First-principles data

Formula; Symmetry; Case; Theory; Remark; Result; lab value
orthorhombic indium niobate (InNbO4); Cmcm, #63; -; DFT (r2SCAN); without LO-TO splitting; highest optical phonon frequency at Γ 902 cm^-1; InNbO4 (P2/c): highest zone-centre phonon = 817 cm⁻¹ (powder, Raman spectroscopy)
tetragonal ZnPdPtTi; I-4m2, #119; -; DFT (PBEsol); -; formation energy from the elements -0.75 eV atom⁻¹; -
tetragonal GaHg2AgTe4; I-42m, #121; under biaxial strain of -1.2% in the (001) plane; BEEF-vdW; -; lowest zone-center optical phonon frequency (negative if imaginary) 15.95 cm^-1; -
trigonal AlTaSi; P3_212, #153; -; DFT (r2SCAN); -; electrical resistivity at 300 K 30.4 μΩ cm; -
Ti4PdAg3; P4/mmm; on the lattice of Sc4PdAg3; DFT (r2SCAN); -; "D(E) averaged from about 0.2 eV below to about 0.2 eV above EF 0.881 states/eV per atom; spin polarisation of the electronic states near the Fermi level 13.98 %; largest on-site spin moment 1.236 Bohr magnetons"; -
CsAgAsCl6; C2; -; TM; doubtful: the average over energy may be far from the value at the Fermi level itself, and can even change the other way; D(E) averaged from about 0.2 eV below to about 0.2 eV above EF 0.590 states/eV per atom; -
orthorhombic Tl2Au4SbBi; Fmmm, #69; -; rMS-RPBEl; doubtful: it includes the strain energy of another functional's geometry; formation energy from the elements -0.01 eV atom⁻¹; -
CdHgZn2O4; R3m; -; SevenNet-0 (machine-learned potential); -; formation energy from the elements -0.99 eV atom⁻¹; -
half-Heusler LuNiSb; F-43m; -; HISS; -; calculated VBM–CBM gap 0.36 eV; -
rhombohedral LuOH; R-3m, #166; -; DFT (r2SCAN); -; atomic volume 11.7 Å³/atom; -
rhombohedral PbB2SnO6; R-3, #148; [0001] axis strained by +3%, remaining dimensions unchanged; DFT (PBEsol); -; calculated VBM–CBM gap 3.26 eV; -
orthorhombic Mo4W3Ta; Pmmm, #47; -; OFR2; -; D(E) averaged from about 0.2 eV below to about 0.2 eV above EF 0.519 states/eV per atom; -